{"compound": "WNbSiGe", "space_group": "Pmm2, #25", "method": "PET-OMAD-S (machine-learned potential)", "bulk modulus [GPa]": 175}
{"compound": "In2AlP2As", "space_group": "P3m1", "method": "PET-OMat-S (machine-learned potential)", "bulk modulus [GPa]": 60}
{"compound": "MnFe7", "space_group": "Cmmm, #65", "method": "MEAM (force field)", "bulk modulus [GPa]": 169}
{"compound": "Y3AlN4", "space_group": "Pm-3m, #221", "method": "PBEsol", "bulk modulus [GPa]": 174}
{"compound": "Pt", "method": "r2SCAN", "bulk modulus [GPa]": 265, "measured": "bulk modulus = 278.3 GPa (fcc)"}
{"compound": "WNi2Al", "space_group": "Fm-3m, #225", "method": "r2SCAN", "bulk modulus [GPa]": 231}
{"compound": "In3Al3P5As", "space_group": "Pmm2", "method": "MACE-MPA-0 (machine-learned potential)", "bulk modulus [GPa]": 82}
{"compound": "Ge5Si", "space_group": "P-3m1", "method": "GFN1-xTB (tight binding)", "bulk modulus [GPa]": 70}
{"compound": "face-centered cubic Y", "method": "PBE", "bulk modulus [GPa]": 39, "measured": "Y (hcp, P63/mmc): bulk modulus = 41 GPa"}
{"compound": "LiAsSe2", "space_group": "C2/m, #12", "system": "C2/m before relaxation", "method": "PET-MAD-S 1.6 (machine-learned potential)", "bulk modulus [GPa]": 22}
{"compound": "SbRuO3", "space_group": "R3c, #161", "method": "SevenNet-l3i5 (machine-learned potential)", "bulk modulus [GPa]": 138}
{"compound": "fluorite-type PtSn2", "space_group": "Fm-3m, #225", "method": "r2SCAN", "bulk modulus [GPa]": 107}
{"compound": "spinel Co2TiO4", "space_group": "Fd-3m, #227", "method": "PBEsol", "bulk modulus [GPa]": 201, "measured": "Co2TiO4 (alloy, Fd-3m): bulk modulus = 162 GPa (ultrasonic pulse echo)"}
{"compound": "WMoSe6", "space_group": "Amm2, #38", "method": "rVV10", "bulk modulus [GPa]": 35}
{"compound": "Cu2NiSn", "space_group": "F-43m, #216", "method": "PBE", "bulk modulus [GPa]": 135}
{"compound": "TiN", "system": "same cell size and shape as HfN", "method": "PBEsol", "bulk modulus [GPa]": 109, "measured": "unstrained TiN (Fm-3m): bulk modulus = 277 GPa"}
{"compound": "Hg4ZnSe5", "space_group": "I-4m2", "method": "Stillinger-Weber (force field)", "bulk modulus [GPa]": 54}
{"compound": "MgO", "space_group": "P6_3mc, #186", "system": "same cell size and shape as ZnO", "method": "SevenNet-l3i5 (machine-learned potential)", "bulk modulus [GPa]": 112, "measured": "unstrained MgO (Fm-3m): bulk modulus = 160.3 GPa (isothermal)"}
{"compound": "TaNbC", "space_group": "P2/m, #10", "method": "PET-OMat-S (machine-learned potential)", "bulk modulus [GPa]": 221}
{"compound": "Sn2GeSi5", "space_group": "Pmm2, #25", "method": "PET-OMAD-S (machine-learned potential)", "bulk modulus [GPa]": 69}
{"compound": "PdAs2", "space_group": "Pa-3, #205", "method": "PET-OMAD-S (machine-learned potential)", "bulk modulus [GPa]": 119}
{"compound": "Ru", "space_group": "Fm-3m", "method": "AM05", "bulk modulus [GPa]": 346, "measured": "Ru (P63/mmc): bulk modulus = 320.8 GPa (298 K, isothermal)"}
{"compound": "CdI2-type HfS2", "method": "rev-vdW-DF2", "bulk modulus [GPa]": 41, "measured": "bulk modulus = 31.9 GPa"}
{"compound": "rock-salt HfC", "space_group": "Fm-3m", "method": "MACE-MPA-0 (machine-learned potential)", "bulk modulus [GPa]": 288, "measured": "bulk modulus = 242 GPa (B1 NaCl, 298 K)"}